Calculated properties

When triclinic Y16Bi15CrO48 [P1, #1] is calculated with r²SCAN, the formation energy from the elements is -2.6 eV atom⁻¹.
When the (001) surface of K2MnF8 [Pnma] is calculated with r²SCAN+rVV10 (remark: the crystal distorts in a learned potential), the χ (semilocal DFT) is 8.03 eV and the ionisation energy I at the semilocal level is 8.69 eV.
When cubic NaCa4B3N6 [Im-3m, #229] is calculated with r²SCAN, the volumetric mass density is 2.65 g/cm³, the energy above the convex hull of competing phases is -17 meV per atom and the atomization energy per atom is 5.33 eV atom⁻¹.
We ran HSEsol on triclinic Sr8Pa3IrF44 [P1, #1] and found that its magnetic moment is 0.0 μB/atom.
When monoclinic La3Nd2Sn4 [P21/c, #14] is calculated with r²SCAN+rVV10 (remark: 4f moments left out; the magnetic order is undecided), the magnetic moment is 0.1 μB/atom.
We ran r²SCAN+rVV10 on La2BiO2 [I4/mmm] and found that its mean atomic volume is 23 Å^3/atom.
When the (01-1-2) surface plane of triclinic Y7ScCr8Te8O48 [P-1, #2] is calculated with r²SCAN+U (remark: may be polar), the specific surface energy is 1.3 J/m^2.
When tetragonal CdInAlTe4 [I-4, #82] is calculated with r²SCAN+rVV10, the volumetric mass density is 5.38 g/cm³, the energy above the convex hull of competing phases is -4 meV per atom and the atomization energy per atom is 3.03 eV atom⁻¹.
When monoclinic Sb2S [P21/m, #11] is calculated with r²SCAN+D4, the shear modulus G is 11 GPa and the E is 27 GPa.
We ran r²SCAN+rVV10 on tetragonal La2InO2 [I4/mmm, #139] and found that its formation energy from the elements is -2.7 eV atom⁻¹.
We ran optB88-vdW on monoclinic CoTaTe2 [P21/c, #14] and found that its formation energy from the elements is -0.3 eV atom⁻¹.
Experimentally, BiOCl (P4/nmm) has a smallest direct gap of 3.5 eV (298 K, optical absorption). When matlockite-type BiOCl is calculated with HSE, the calculated smallest direct gap is 4.12 eV.
We ran r²SCAN on tetragonal LaNiAsO [P4/nmm, #129] and found that its formation energy from the elements is -2.0 eV atom⁻¹.
We ran r²SCAN on tetragonal BaSr3Zr4O12 [P4/mmm, #123] and found that its energy to create one oxygen vacancy on a crystal facet is 6.09 eV.
Measurements on Cu2ZnGeSe4 (I-42m) find a volume of 21.73 Å³/atom (diffraction). We ran HSE06+D3 on tetragonal Cu2ZnGeSe4 [I-4, #82] and found that its mean atomic volume is 21 Å^3/atom.
We ran r²SCAN+rVV10 on tetragonal Rb4SiS4 [P42/nmc, #137] and found that its compression modulus is 23 GPa.
When a neutral vacancy on the Ag sublattice in tetragonal Ag3SiSe4 [I-42m, #121] (Ag-rich) is calculated with r²SCAN+rVV10, the E_form is 0.8 eV.
When Y3Ti5N8 [R-3m] is calculated with r²SCAN, the formation energy from the elements is -1.8 eV atom⁻¹.
When GaAs (F-43m) is measured, the shear modulus is 46.6 GPa and the Young's modulus is 117 GPa. We ran r²SCAN+rVV10 on SC16 GaAs [Pa-3] and found that its shear modulus G is 53 GPa and its E is 127 GPa.
When hexagonal Ca5Ir3O12 [P-62m, #189] (j: 0.2, double counting: following, bands: r2scan, kelvin: 600) is calculated with r²SCAN+DMFT at 600 K with J = 0.2 eV, paramagnetic, the DMFT spectral gap in the paramagnetic state is 0.0 eV, the largest long-time local moment (z component, paramagnetic DMFT) is 0.48 μB and the largest unscreened (instantaneous) local moment along one axis within DMFT is 1.43 μB.
When MgTeO4 [P21/c] is calculated with r²SCAN+rVV10, the volumetric mass density is 5.41 g/cm³, the energy above the convex hull of competing phases is -54 meV per atom and the atomization energy per atom is 4.46 eV atom⁻¹.
We ran r²SCAN on orthorhombic ordered Mg0.8Hg0.2S [Cmc21, #36] and found that its conduction-band density of states effective mass is 0.35 m_e, its m*_DOS,h is 4.81 m_e, its minimum energy separation to the next conduction band for states near the CBM is 0.84 eV, its minimum directional electron effective mass is 0.33 m_e, its m*e along the heaviest axis is 0.40 m_e and its energy separation between the CBM and the opposite-spin conduction band edge is 0.00 eV.
When hexagonal AgZn18W17N36 [P-6m2, #187] is calculated with r²SCAN, the shear modulus G is 105 GPa and the E is 279 GPa.
When monoclinic Ca7Ru16SiO48 [Cm, #8] is calculated with r²SCAN, the maximum magnetic moment on an individual atom is 1.40 μB, the magnetic polarization J is 0.00 T and the ferromagnetic stabilization energy relative to the lowest competing magnetic order is -131 meV per magnetic atom.